## Nb6FeCo6Zn16 [Fm-3m]
PBE results
average volume per atom: 14.2 Å^3/atom

## WCrO₆ [P4/mmm, No. 123], -3% biaxial strain in the (001) plane
r²SCAN results
average volume per atom: 12.1 Å^3/atom

## GeSc₄Te₇ [P3̄m1, No. 164]
LDA results
average volume per atom: 27.2 Å^3/atom

## CaBe₂Sb₂ [P3̄m1, No. 164]
PET-OMAD-S (machine-learned potential) results
average volume per atom: 21.5 Å^3/atom

## MgCd₃Te₄ [P1, No. 1], Cm order with 42% unlike pairs
PBEsol results
average volume per atom: 34.0 Å^3/atom

## AlB₃N₄ [P6̄m2, No. 187], at 8 GPa
SevenNet-l3i5+D3(BJ) (machine-learned potential) results
average volume per atom: 8.9 Å^3/atom

## SnGeSi4N8 [Pm]
PBE results
average volume per atom: 11.9 Å^3/atom

## CaSrZr₂O₆ [P4/mmm, No. 123]
PBEsol results
average volume per atom: 13.9 Å^3/atom

## antifluorite Rb2S [Fm-3m], at 2 GPa
r²SCAN results
average volume per atom: 35.5 Å^3/atom
experimental value: Rb2S (Fm-3m) at ambient pressure: volume = 37.31 Å³/atom (diffraction)

## Ti₂CCl₂ MXene
LDA results
average volume per atom: 14.5 Å^3/atom

## Sr3AlNbO7 [I4mm], +0.5% biaxial strain in the (001) plane
MACE-MPA-0 (machine-learned potential) results
average volume per atom: 13.8 Å^3/atom

## B2 LuAu [Pm-3m]
SevenNet-0 (machine-learned potential) results
average volume per atom: 22.0 Å^3/atom
experimental value: volume = 21.35 Å³/atom (diffraction)